First-principles data

Compound & Symmetry & Case & measured & Functional & Result \\
\hline
MgAgAs-type TiPtGe & - & - & - & GW (G₀W₀@PBE) & theoretical minimum direct band gap 2.246 eV \\
TiHfSi & P6_3/mmc & +2.4% biaxial strain in the (0001) plane & - & LDA & theoretical band gap 0.00 eV \\
B2 FeCo & - & - & volume 11.66 Å³/atom (diffraction) & r²SCAN & volume 11.4 A^3/atom \\
PtPdSn8 & C222 & -1% uniaxial strain along [100] & - & GGA-PBE & volume 24.6 A^3/atom \\
tetragonal SrTiO3 & I4/mcm & - & band gap 3.22 eV (perovskite, single crystal, 8 K, photoluminescence) & r²SCAN & theoretical band gap 2.27 eV \\
Hf2Si3C5 & P3m1 & +3% biaxial strain in the (11-20) plane & - & WC & theoretical minimum direct band gap 1.051 eV \\
Ag3Ni2In & P-6m2 & +1% biaxial strain in the (0001) plane & - & r²SCAN & cell parameter a 2.929 Å; unit-cell parameter c 12.89 Å; D_calc 9.637 g/cc; mean nearest-neighbour distance 2.690 Å; minimum first-shell coordination distance d_min of In 2.629 Å; distance from indium to the furthest atom in its first coordination sphere 2.929 Å \\
WMoSe4 & - & 2D form, -2% biaxial strain in its plane & - & PW91 & ionization energy 5.17 eV \\
Ge2STe & Pm & +1.6% biaxial strain in the (100) plane, other dimensions held & - & PET-OMat-S (machine-learned potential) & strain energy E_s 2.018 meV per atom; mean in-plane stress (negative in compression) 0.669 GPa \\
InS & - & 2D form, +0.8% uniaxial strain in its plane, at right angles to a shortest lattice vector & - & r2SCAN+D4 & conduction band minimum below the vacuum level 4.52 eV \\
TaSiC2 & P3m1 & - & - & GGA-PBEsol & formation energy from the elements 0.04 eV per atom \\
rutile-type CaBr2 & P4_2/mnm & +2% uniaxial strain along [110], other dimensions held & - & MACE-MPA-0 (machine-learned potential) & strain energy E_s 1.970 meV per atom; uniaxial tensile stress (negative in compression) 0.882 GPa \\